{"formula": "NaCuMnSe2", "sg": "P3m1, trigonal", "xc": "DFT-r2SCAN", "volume [Å³ per atom]": 20.8}
{"formula": "rutile GeO2", "observed": "volume 9.26 Å³/atom (diffraction)", "xc": "DFT-HSE06", "volume [Å³ per atom]": 9.3}
{"formula": "Fe12Pd4N3", "sg": "Pmm2, orthorhombic", "xc": "DFT-r2SCAN", "volume [Å³ per atom]": 11.8}
{"formula": "Zr3Tl2B4", "sg": "P-3m1", "xc": "DFT-r2SCAN", "volume [Å³ per atom]": 14.9}
{"formula": "BeGaAsTe", "sg": "R3m, rhombohedral", "xc": "DFT-HSE06", "volume [Å³ per atom]": 22.7}
{"formula": "CuVF3", "sg": "R-3c, rhombohedral", "xc": "r²SCAN+U", "volume [Å³ per atom]": 12.0}
{"formula": "Co3MnF12", "sg": "C2/c, monoclinic", "xc": "DFT-HSE06", "volume [Å³ per atom]": 12.9}
{"formula": "SrY6HfN8", "sg": "Fm-3m", "xc": "DFT-r2SCAN", "volume [Å³ per atom]": 14.6}